Computed values

Formula  Symmetry  System  Functional  Remark  Mean atomic volume [Å³/atom]  lab value
InAu$_2$Bi  Pm, #6  at 8 gigapascals  MS1  -  20.7  -
BaAu$_2$P$_4$  I4/mmm, #139  -  PBEsol  -  21.2  BaAu2P4 (Fddd): volume 22.54 Å³/atom (293 K, diffraction)
CuInSiS4  I-4  +0.5% biaxial strain in the (001) plane  PET-OMat-S+D3(BJ) (machine-learned potential)  -  21.2  -
Nb$_{10}$FeCo  I4/mmm, #139  -  r2SCAN+rVV10  -  16.8  -
WMoN$_2$  P3m1, #156  -  r²SCAN  -  11.8  -
half-Heusler DyPdBi  -  -  HSE06  not the ground state  24.9  -
TaMo$_4$  I4/m, #87  (001) plane strained biaxially by +2.4%  EAM (force field)  -  16.5  -
Ta2MoCN2  Ama2, orthorhombic  -  HSE06  -  11.2  -